Simulation summary

PET-OMat-S (machine-learned potential) run on rhombohedral CoGe₂PdSi₂ (#166) finished: formation energy = -0.25 eV/atom
DFT-LDA run on tetragonal TiWZn₆ (#123), +3% biaxial strain in the (001) plane finished: lattice constant a = 3.887 Å, lattice constant c = 7.397 Å, density = 9.271 g/cm³, mean distance to the nearest neighbour = 2.682 Å, shortest distance from Zn to its first shell of neighbours = 2.682 Å, longest distance from Zn to its first shell of neighbours = 2.749 Å
GGA-PBE run on Mo₂NbS₃Se₃, sheet, +1% biaxial strain in its plane finished: density of states within about 0.2 eV of the Fermi level = 0.368 states/eV per atom, energy relative to the unstrained cell = 2.239 meV/atom, mean in-plane stress, positive in tension = 1.286 N/m
GW (G0W0@PBE) run on CdI2-type Br₂Mg finished: computed band gap = 6.44 eV; vs measured: band gap = 8.2 eV
PBE+D3(BJ) run on monoclinic ClH₂Na₂P (#6) finished: volume = 16.2 Å³/atom
HSE06@PBE run on MgSn3O4 (P4mm), at 1 GPa finished: computed band gap = 1.44 eV
PBEsol+D3(BJ) run on rhombohedral AuInO₂ (#166), on the lattice of AgInO2 finished: density of states within about 0.2 eV of the Fermi level = 0.182 states/eV per atom, mean Fermi velocity = 2.041 10⁵ m/s
GGA-PBE run on tetragonal Br₆GeK₂ (#128) finished: volume = 33.3 Å³/atom
GGA-PBEsol run on cubic GeSe, +1.5% biaxial strain in the (001) plane finished: volume = 22.1 Å³/atom; vs measured: unstrained GeSe (Pnma): volume = 22.57 Å³/atom (diffraction)
GGA-PBE run on cubic AlCMn₃ (#221) finished: lattice constant a = 3.803 Å, density = 6.153 g/cm³, mean distance to the nearest neighbour = 2.059 Å, shortest distance from Al to its first shell of neighbours = 2.689 Å, longest distance from Al to its first shell of neighbours = 2.689 Å; vs measured: a = 3.872 Å (E2_1)
PET-OMat-S (machine-learned potential) run on beta′-NbRu, at 6 GPa finished: volume = 15.7 Å³/atom; vs measured: NbRu (P4/mmm) at ambient pressure: volume = 15.88 Å³/atom (diffraction)
vdW-DF-cx run on orthorhombic Cl₂O₂TiZn (#25), on the lattice of CdTiO2Cl2 finished: computed smallest direct gap = 2.066 eV
GGA-PBE run on trigonal CrN₂Ti (#164), +1% biaxial strain in the (0001) plane finished: computed band gap = 0.00 eV
DFT-LDA run on cubic O₇WZn₄ (#216) finished: mean distance to the nearest neighbour = 1.907 Å
r²SCAN run on tetragonal AgAl₄Cu (#123) finished: volume = 17.5 Å³/atom
optB88-vdW run on trigonal S₅SeSn₃ (#156), +3% uniaxial strain along [0001] finished: hole mass (harmonic mean over directions) = 0.516 m_e
SCAN run on monoclinic O₄SiTi (#3) finished: mean electron effective mass = 1.77 m_e
GGA-PBE run on α-GeTe (R3m), +1.6% biaxial strain in the (11-20) plane finished: lowest optical phonon at the zone centre (negative if imaginary) = 90.79 cm⁻¹
GFN1-xTB (tight binding) run on cubic AsB finished: computed band gap = 1.25 eV; vs measured: band gap = 1.81 eV (cubic)
GGA-PBEsol run on CdGeO3 (R-3c), +1% biaxial strain in the (0001) plane finished: lattice constant a = 5.332 Å, lattice constant c = 12.84 Å, density = 7.343 g/cm³, mean distance to the nearest neighbour = 1.985 Å, shortest distance from O to its first shell of neighbours = 1.931 Å, longest distance from O to its first shell of neighbours = 1.931 Å; vs measured: unstrained CdGeO3 (diopside type, C2/c): density = 5.7 g/cm³ (direct density measurement)
Stillinger-Weber (force field) run on trigonal Hg₃SSeTe (#156) finished: lowest optical phonon at the zone centre (negative if imaginary) = 35.55 cm⁻¹
EAM (force field) run on hexagonal NiPd (#187) finished: shear modulus (Hill average) = 45.73 GPa, Young's modulus (Hill average) = 124.7 GPa, elastic constant C11 = 228.4 GPa, elastic constant C12 = 136.7 GPa, elastic constant C13 = 98.59 GPa, elastic constant C33 = 245.6 GPa
GGA-PBEsol run on monoclinic Al₂N₅ScY₂ (#12) finished: computed band gap = 0.77 eV
GGA-PBEsol run on HgInAlTe4 (I-4), +2.4% uniaxial strain along [110], other dimensions held finished: energy relative to the unstrained cell = 2.874 meV/atom, uniaxial stress, positive in tension = 1.238 GPa